Calculated properties

r²SCAN+rVV10 predicts that MAB phase AlMn$_2$B$_2$ has a volume of 9.5 Å³/atom. As measured, it has a volume of 9.35 Å³/atom (diffraction). r²SCAN+rVV10 gives the CoAl(110) (Pm$\bar{3}$m)/PtSb(10$\bar{1}$0) (P6$_3$/mmc) interface a work of separation of 2.43 J/m², a shortest distance across of 2.41 Å and a contact potential of 0.389 eV. r²SCAN+rVV10 with HSE06 band edges predicts that the Xe(100) (Fm$\bar{3}$m)/Ge(110) (Fd$\bar{3}$m) heterojunction, fit 2 has a valence offset (film less substrate) of -3.60 eV and a conduction offset (film less substrate) of 2.70 eV. r²SCAN+rVV10 with HSE06 band edges predicts that HfSe$_3$(101) (P2$_1$/m) contacted by Sn(100) (I4$_1$/amd), fit 3 (remark: this method failed a lab check: a barrier's change between two metals on one substrate) has an electron barrier of 0.746 eV and a hole barrier of 0.0809 eV. r²SCAN+rVV10 gives Na(110) in contact with TiAl-terminated Ti$_3$AlN(111) a work of separation of 1.39 J/m², a work of adhesion (at most twice the metal's surface energy) of 0.526 J/m², a contact angle of 0 degrees and a spacing of 2.67 Å. r²SCAN+rVV10 predicts that the Cu(100) (Fm$\bar{3}$m)/SrPo(100) (Fm$\bar{3}$m) interface has a shortest distance across of 3.06 Å and an interface dipole of 1.70 eV. r²SCAN+rVV10 with HSE06 band edges gives GaS on Bi2Te3 (remark: this method failed a lab check: barrier for holes) a hole barrier from the lower sheet into the upper of 1.21 eV. r²SCAN+rVV10 with HSE06 band edges gives Ba$_5$Nb$_4$O$_{15}$(0001) (P$\bar{3}$m1) contacted by Au(111) (Fm$\bar{3}$m) (remark: this method failed a lab check: a barrier's change between two metals on one substrate) an electron barrier of 1.66 eV and a hole barrier of 2.44 eV. r²SCAN+rVV10 gives the SiC(110) (F$\bar{4}$3m)/Y$_3$Al$_5$O$_{12}$(110) (Ia$\bar{3}$d) interface a shortest distance across of 1.61 Å. r²SCAN+rVV10 with HSE06 band edges gives 1L InSe contacted by TiTe$_2$ (remark: this method failed a lab check: a barrier's change between two contacts, against spectra) an electron barrier of 0.896 eV and a hole barrier of 1.52 eV. r²SCAN+rVV10 gives Fm-3m ScSe(100) on Fm-3m TaN(100) a work of separation of 1.43 J/m², a shortest distance across of 2.13 Å and a contact potential of -0.128 eV. r²SCAN+rVV10 predicts that the La(0001) (P6$_3$/mmc)/WSe$_2$(0001) (P6$_3$/mmc) interface has a shortest distance across of 3.03 Å and an interface dipole of -0.805 eV. r²SCAN+rVV10 with HSE06 band edges predicts that the BaBiO$_3$(20$\bar{1}$) (C2/m)/MgCl$_2$(0001) (P$\bar{3}$m1) heterojunction has a valence offset (film less substrate) of 5.17 eV and a conduction offset (film less substrate) of -1.24 eV. r²SCAN+rVV10 with HSE06 band edges predicts that Cu$_3$NbSe$_4$(110) (P$\bar{4}$3m) contacted by Pt(100) (Fm$\bar{3}$m), fit 4 (remark: this method failed a lab check: a barrier's change between two metals on one substrate) has an electron barrier of 0.909 eV and a hole barrier of 1.24 eV. r²SCAN+rVV10 with HSE06 band edges gives CuI(110) (F$\bar{4}$3m) contacted by LaZn(110) (Pm$\bar{3}$m) (remark: this method failed a lab check: a barrier's change between two metals on one substrate) an electron barrier of 1.04 eV and a hole barrier of 1.52 eV. r²SCAN+rVV10 predicts that the SrP(10$\bar{1}$0) (P$\bar{6}$2m)/CuInS$_2$(101) (I$\bar{4}$2d) interface has a work of separation of 1.32 J/m², a shortest distance across of 2.63 Å and an interface dipole of -2.32 eV. r²SCAN+rVV10 gives the NaInSe$_2$(01$\bar{1}$2) (R$\bar{3}$m)/GaS(0001) (P6$_3$/mmc) interface a work of separation of 0.140 J/m², a shortest distance across of 3.44 Å and an interface dipole of 0.0116 eV. r²SCAN+rVV10 gives P6/mmm TaB2(10-11) on Fm-3m NiO(100) (remark: this method failed a lab check: work of separation) a work of separation of 1.74 J/m². r²SCAN+rVV10 predicts that the Ta(110) (Im$\bar{3}$m)/Cs$_2$S(001) (Pnma) interface (remark: this method failed a lab check: work of separation) has a work of separation of 1.20 J/m². r²SCAN+rVV10 predicts that P63/mmc LiO(11-20) on F-43m GaP(110) has a work of separation of 0.754 J/m², a shortest distance across of 1.99 Å and an interface dipole of -1.00 eV. a dielectric-dependent hybrid with spin–orbit coupling predicts that β-Al0.25In0.25Ga1.5O3/β-Al0.75In0.5Ga0.75O3 on β-Ga2O3(010) has an electron barrier from the first layer into the second of -0.0353 eV, a computed first layer's gap of 5.02 eV and a computed second layer's gap of 4.96 eV. r²SCAN+rVV10 predicts that Fm-3m NbN(100) on I-4 BAsO4(100) (remark: this method failed a lab check: work of separation) has a work of separation of 2.00 J/m². HSE06 with spin–orbit coupling predicts that the interface of In$_x$Ga$_{1-x}$As (x = 0.5625) with In$_x$Al$_{1-x}$As (x = 0.75) on a (001) InAs substrate has an electron barrier from the first layer into the second of 0.247 eV, a hole barrier from the first layer into the second of 0.219 eV, a computed first layer's gap of 0.208 eV and a computed second layer's gap of 0.674 eV. r²SCAN+rVV10 with HSE06 band edges predicts that 1L BiOBr contacted by Al(110) (remark: this method failed a lab check: a barrier's change between two contacts, against spectra) has an electron barrier of -0.515 eV and a hole barrier of 3.63 eV.